DFT results

Crystal & Space group & Case & experimental value & Functional & Remark & Volume [Å³/atom] \\
\hline
Ir2NiSn & P4/mmm & - & - & HSE06 & - & 14 \\
C9H11NS3 & P1 & - & - & r2SCAN+D3(BJ) & - & 11 \\
ScRhSnAl4 & P4/mmm & - & - & HSE06 & - & 18 \\
Nb12WO33 & C2 & +0.5% biaxial strain in the (100) plane & - & PBEsol & - & 14 \\
CdGa4Bi4Se & R3m & - & - & PET-OMAD-S (machine-learned potential) & - & 31 \\
Mg2CdHgSeTe3 & Pm & - & - & r2SCAN & - & 33 \\
Mo3Si4C7 & R3m & - & - & PBEsol & - & 11 \\
nickel titanate & R-3 & R-3 chemical order, 62% hetero-pairs & - & rigid-ion Morse (force field) & not the ground state & 11 \\
Ba2TlPCl2 & P-6m2 & -1.5% uniaxial strain parallel to [1-100] & - & PBEsol & - & 33 \\
Co2Ni3Cu2Al7 & Amm2 & -1% biaxial strain in the (010) plane & - & r2SCAN & - & 12 \\
CaNb2O6 & C2/m & - & CaNb2O6 (Pbcn): volume = 12.41 Å³/atom (diffraction) & MS-B86bl & - & 14 \\
Mg3Zn3S4Se2 & P3m1 & -1% uniaxial strain parallel to [1-100] & - & PBEsol & - & 22 \\
Ir3NiCu2 & P4mm & - & - & PBEsol & - & 13 \\
chromium dinitride & P63/mmc & - & - & r2SCAN & - & 8 \\
CaV2O6 & C2/m & - & - & PBEsol & - & 12 \\
Ca3Cu2O5 & Immm & - & - & r2SCAN & - & 12 \\
HgMnBr6 & C2/m & - & - & rev-vdW-DF2 & - & 28 \\
orthorhombic CaZrO3 & Pnma & +0.8% biaxial strain in the (010) plane & unstrained CaZrO3 (Pnma): volume = 12.87 Å³/atom (diffraction) & HSE06 & - & 13 \\
Ti3Cr2C2N3 & I4mm & - & - & r2SCAN & - & 10 \\
Ga5AlN2P4 & P3m1 & - & - & PBEsol & - & 17 \\
AcLaTl2Te3Se & C2/m & -1% isotropic strain within the (001) plane & - & PBEsol & - & 36 \\
KLiAuAs & R3m & - & - & MACE-MPA-0 (machine-learned potential) & - & 26 \\
Sc2Zr3Co2 & C2/m & 6 GPa & - & PBEsol & - & 18 \\
K4HgP2 & R-3m & -0.5% isotropic strain within the (11-20) plane & unstrained K4HgP2 (R-3m): volume = 35.78 Å³/atom (diffraction) & CHGNet 0.3.0 (machine-learned potential) & - & 36 \\